DFT results

r2SCAN predicts that Lu3ScHfN4 (space group Cm) (+1.5% shear strain between [010] and [100]) has a DOS within ~0.2 eV of EF of 0.310 states/eV per atom, an E_strain of 1.091 meV/atom and a stress in shear of 1.593 GPa. When unstrained YbNiIn2 (Cmcm) is measured, the volume is 21.08 Å³/atom (diffraction). r2SCAN gives YbNiIn₂ (space group Cmcm, orthorhombic) (uniaxial [010] strain of -2%) a volume of 20.5 Å^3/atom. LDA gives stannic sulfide (space group Fd-3m, cubic) (under 1 GPa) a harmonic average of the effective mass of holes over crystal directions of 0.821 m_0. SOGGA gives ilmenite-type ZnSiO3 (space group R-3) (+1.2% uniaxial strain along [0001]) a calculated lowest direct bandgap of 3.985 eV. HSE06 gives GeSnC (space group F222) a calculated band-gap energy of 0.00 eV. PBEsol gives IrPd8 (space group I4/mmm) (on the lattice of IrFe8) an average nearest-neighbor distance of 2.461 Å and an average distance from the Pd site to its 12 nearest neighbors of 2.470 Å. HSE03 predicts that Sn6Se5Te (space group P-3m1) has a calculated band-gap energy of 0.00 eV. MS0 predicts that TiVO₄ (space group I-4m2, tetragonal) has a magnetic moment of 0.17 μB/atom. PBEsol gives Cs₂CeI₆ (space group P-3m1, trigonal) (remark: without LO-TO splitting) a maximum zone-center phonon frequency (no LO-TO splitting) of 166 cm^-1. PET-OMat-S (machine-learned potential) gives Pd₂Ni₂Al (space group I4/mmm, tetragonal) a formation energy from the elements of -0.38 eV/atom. LDA gives Pt₂NiAgCo₈ (space group P2/m, monoclinic) (remark: doubtful: it includes the strain energy of another functional's geometry) a formation energy from the elements of 0.10 eV/atom. MACE-MPA-0 (machine-learned potential) predicts that TaRuFeIn (space group F-43m) has a GH of 96.73 GPa, an E_Hill of 252.0 GPa, a C11 of 319.8 GPa, a C12 of 159.1 GPa, a C44 of 109.5 GPa and a Poisson's ratio (Voigt–Reuss–Hill average) of 0.302.